* Ge$_2$SbAuTe$_5$ in P3m1: SevenNet-l3i5 (machine-learned potential) V/N 28.6 Å3/atom
* cristobalite-like germanium diselenide in I-42d: PET-OMat-S (machine-learned potential) V/N 29.9 Å3/atom
* InGaS$_2$ in R3m: MACE-MPA-0+D3(BJ) (machine-learned potential) V/N 24.2 Å3/atom
* ordered In₀.₅Ga₀.₅AlO₃ in R3, #146, -2.4% biaxial strain parallel to (0001): PBE+D3(BJ) V/N 9.5 Å3/atom
* rocksalt yttrium arsenide: GGA-PBE V/N 24.7 Å3/atom [expt.: volume = 24.21 Å³/atom (diffraction)]
* CuPt-ordered InAlP$_2$ in R3m: revTPSS V/N 23.1 Å3/atom
* Ge$_3$SiO$_8$ in R-3, +1.6% strain applied along the [1-100] axis: rigid-ion Morse (force field) V/N 8.7 Å3/atom
* half-Heusler HfNiSi, pressure: 16 GPa: GGA-PBE V/N 14.8 Å3/atom